{"compound": "rhombohedral Li2TaNbO6", "space_group": "R-3", "system": "-1% [1-100] uniaxial strain", "method": "HSE06@PBE", "calculated bandgap energy [eV]": 4.83}
{"compound": "monoclinic Pb3Ti2SnO9", "space_group": "Cm", "system": "+1.5% shear deformation between [001] and [010]", "method": "r²SCAN", "energy relative to the unstrained structure [meV atom⁻¹]": 0.640, "σ_shear [GPa]": 1.317}
{"compound": "trigonal CdZnSe2", "space_group": "P3m1", "method": "LDA", "m_h* (harmonic average over directions) [m₀]": 0.205}
{"compound": "hexagonal TaWNi6", "space_group": "P-6m2", "system": "(0001) plane strained biaxially by -2.4%, remaining dimensions unchanged", "method": "LAK", "near-Fermi-level density of states (DOS, window half-width ≈ 0.2 eV) [states/eV per atom]": 0.444}
{"compound": "orthorhombic HfGeSi2O8", "space_group": "Imm2", "system": "pressurized to 20 GPa", "method": "HSE06@PBE", "calculated lowest direct bandgap [eV]": 5.220}
{"compound": "PbF2", "space_group": "Fm-3m", "system": "+3% biaxial strain in the (111) plane", "observed": "unstrained PbF2 (Fm-3m): volume = 17.46 Å³/atom (diffraction)", "method": "BLYP", "volume per atom [Å³/atom]": 18.7}
{"compound": "tetragonal Ba2ScNbO6", "space_group": "P4/mmm", "system": "-0.5% [110] uniaxial strain", "method": "SevenNet-0 (machine-learned potential)", "volume per atom [Å³/atom]": 14.5}
{"compound": "ZnCl2", "space_group": "R-3m", "method": "PBE", "electron effective mass [m₀]": 0.37}
{"compound": "Ba2ZrPbO6", "space_group": "P4/mmm", "system": "-1.2% biaxial strain in the (001) plane", "method": "PBEsol", "remark": "without LO-TO splitting", "ω_max(Γ) [1/cm]": 679}
{"compound": "hexagonal ZrTiCrC", "space_group": "P-6m2", "method": "PBEsol", "volumetric mass density [g cm⁻³]": 5.961, "avg. NN distance r_NN [Å]": 2.322, "length of lattice vector a [Å]": 3.093, "c lattice constant [Å]": 13.65, "avg. NN distance at the Cr site (12 neighbors) [Å]": 2.942}
{"compound": "rutile GeO2", "system": "biaxial ε_∥ = +0.75%, (110) plane", "method": "PBE", "strain perpendicular to the (110) plane [%]": -0.222}
{"compound": "tetragonal SrFCl", "space_group": "P4/nmm", "method": "revPBE+D3(BJ)", "calculated lowest direct bandgap [eV]": 6.337}
{"compound": "monoclinic Hf2ZrGeSi2N8", "space_group": "C2", "system": "+2% [010] uniaxial strain", "method": "PET-OMAD-S (machine-learned potential)", "volume per atom [Å³/atom]": 12.0}
{"compound": "rhombohedral CuInI4", "space_group": "R-3m", "method": "PBEsol", "length of lattice vector a [Å]": 5.544, "c lattice constant [Å]": 22.56, "volumetric mass density [g cm⁻³]": 5.690, "avg. NN distance r_NN [Å]": 2.884}
{"compound": "alpha-MoB2", "space_group": "P6/mmm", "observed": "bulk modulus = 317 GPa (powder, synchrotron XRD in a diamond anvil cell to 32.1 GPa)", "method": "PBEsol", "K_0 [GPa]": 321}
{"compound": "HfZrO4", "space_group": "Pc", "system": "+1% biaxial strain in the (010) plane", "method": "GW (G₀W₀@PBE)", "calculated bandgap energy [eV]": 5.40}